Simulation summary

orthorhombic tridymite (silica) (C2221, orthorhombic), (110) surface plane, film thickness 13.1 Å | LDA | electron affinity χ: 5.23 eV; vs lab value: SiO2 (phase not stated): electron affinity 0.9 eV
SnPS3 (R-3, rhombohedral), 2D slab, thickness 1 layer | HSE06@PBE | valence band maximum below the vacuum level: 6.18 eV
MgPb (Pmma) | PET-MAD-S 1.6 (machine-learned potential) (remark: doubtful) | mean atomic volume: 25.6 Å^3/atom
Rb2SnBrCl5 (I4mm) | PBE | max. Γ phonon freq. (computed cell): 282.9 cm⁻¹ | energy relative to the composition-weighted average of Rb2SnCl6 and Rb2SnBr6 in their Fm-3m forms: 2.283 meV/atom
LaCu2Ge2 (I4/mmm, tetragonal), (100) surface plane, film thickness 4.2 Å | r²SCAN | electron work function: 4.00 eV
InGa2Al3As5P (Cm, monoclinic) | r²SCAN | hole conductivity effective mass (directional harmonic mean): 0.258 m₀ | energy relative to the composition-weighted average of InGa2Al3As6 and InGa2Al3P6 in their Cm forms: 1.727 meV/atom
ordered CdS0.75Te0.25 (P3m1, trigonal) | PET-OMat-S (machine-learned potential) | mean atomic volume: 28.5 Å^3/atom
GeWTe3, 2D slab | PBEsol | electron affinity χ: 4.28 eV
Ti2NCl (P-3m1, trigonal) | MACE-MPA-0 (machine-learned potential) (remark: doubtful: it relaxed to a cell whose proportions differ from the given one's by over 8%) | enthalpy of formation: -1.32 eV/atom
beta-lead fluoride, (111) surface plane, film thickness 13.6 Å | HSE06@PBE | calculated energy band gap: 5.59 eV; vs lab value: bulk PbF2 (Fm-3m): band gap 5.84 eV (298 K, reflectance)
ordered AlP0.5Sb0.5 (R3m, rhombohedral), neutral aluminum on the antimony site, 28-atom supercell | PBEsol (remark: doubtful) | total spin magnetic moment of the cell: 0.196 μB | maximum spin magnetic moment on a single atom: 0.014 μB
WMoS4, sheet | HSE06 | electron affinity χ: 4.10 eV